DFT results

| crystal | symmetry | system | method | remark | result | expt. |
|---|---|---|---|---|---|---|
| Ga4 Se7 Te1 Tl4 | P3m1 | - | HSE06+D3(BJ) | doubtful: it includes the strain energy of another functional's geometry | formation energy -0.36 eV per atom | - |
| Fe6 Ge4 Si2 Ti1 | P6/mmm | uniaxial strain ∥ [1-100]: -1.5% | HSE06 hybrid DFT | - | calculated band gap 0.00 eV | - |
| cadmium metastannate | R3c | R3-type order, 100% pairs of dissimilar atoms | DFT (PBEsol) | - | volume 12.4 Å³ per atom | - |
| Bi1 Mg1 Pb2 Sb1 | Cmc2_1 | - | PET-OMat-S (machine-learned potential) | - | volume 32.5 Å³ per atom | - |
| BiSbSe2Te | P3m1 | - | r²SCAN+rVV10 | - | calculated band gap 0.67 eV | BiSbSe2Te (alloy, R-3m): band gap = 0.26 eV (5 K, onset of infrared transmittance) |
| Co1 Fe2 | P-3m1 | +1.2% biaxial strain parallel to (0001) | HSE06 hybrid DFT | - | calculated band gap 0.00 eV | - |
| B2 PdAl | Pm-3m | uniaxial strain ∥ [111]: -1% | r²SCAN+rVV10 | - | volume 14.0 Å³ per atom | - |
| Al4 Cu2 Nb3 | C2/m | - | PET-OMAD-S (machine-learned potential) | - | bulk modulus 140 GPa | - |